First-principles data

- Zn5Te4S [Imm2]: r²SCAN+rVV10 incompressibility 56 GPa
- Sm₂Au₉Al₃ [C2/c, #15]: r2SCAN incompressibility 118 GPa
- PtAu₂Al₆ [Immm, #71]: PBEsol incompressibility 122 GPa
- LaScSe3 [Pnma]: r2SCAN incompressibility 65 GPa
- ordered Ge₀.₇₅Si₀.₂₅OSe [P4̄, #81]: r2SCAN incompressibility 35 GPa
- NiAs-type BeTe [P6₃/mmc, #194]: r2SCAN incompressibility 69 GPa; vs experiment: BeTe (zinc blende (B3), F-43m): bulk modulus = 66.8 GPa (powder, 300 K)
- Sc7Ti4N12 [P1]: r2SCAN incompressibility 211 GPa
- ThW6S8 [R-3]: r2SCAN incompressibility 110 GPa
- Ru₂B₃ [P6₃/mmc, #194]: r2SCAN incompressibility 316 GPa
- CsAg₃Hg₂SnAs₄Se₁₂ [P1, #1]: r²SCAN+rVV10 incompressibility 26 GPa
- Cd₂Te₃Br₄ [P3̄m1, #164]: r²SCAN+D4 incompressibility 19 GPa
- TlCu₂VTe₄ [Cc, #9]: r²SCAN+rVV10 incompressibility 24 GPa
- Rb₄CaO₃ [Cc, #9]: r2SCAN incompressibility 34 GPa
- Ag₅Zn₃Al₃ [R3m, #160]: r2SCAN incompressibility 103 GPa
- Pb4MgS5 [I4/m]: r2SCAN incompressibility 53 GPa
- CaB₂O₄ [C2/c, #15]: r2SCAN incompressibility 84 GPa
- BaIr₂Be₂ [I4/mmm, #139]: PBEsol incompressibility 77 GPa
- SrRhGa₄Si₂ [P4/mmm, #123]: r2SCAN incompressibility 86 GPa
- SrTa₂O₆ [Amm2, #38]: r2SCAN incompressibility 165 GPa
- SiB₂O₅ [C222₁, #20]: r2SCAN incompressibility 22 GPa
- ordered CuGaSe₀.₅S₁.₅ [C2, #5]: r2SCAN incompressibility 81 GPa
- La₃RhO [Pnma, #62]: r2SCAN incompressibility 69 GPa
- InSnGeAs [Pmn21]: r²SCAN+rVV10 incompressibility 57 GPa
- Sr2Hf3O8 [C2/m]: r2SCAN incompressibility 119 GPa
- CaAl₂C₂ [P6₃/mmc, #194]: r2SCAN incompressibility 130 GPa
- Sc₃HfN₄ [Cmmm, #65]: PBEsol incompressibility 231 GPa
- LiCaZn₃Al₄ [P4/mmm, #123]: PBEsol incompressibility 67 GPa
- Y₂Sc₂Te₃Se₂S₂ [P1̄, #2]: r2SCAN incompressibility 47 GPa
- Mn3NbO8 [P2]: r²SCAN+U incompressibility 199 GPa
- ZnGa₂GeN₄ [I4̄2m, #121]: r²SCAN+rVV10 incompressibility 196 GPa
- half-Heusler TaCoSb: r2SCAN incompressibility 180 GPa
- Hg2ReO5 [P-1]: r2SCAN incompressibility 19 GPa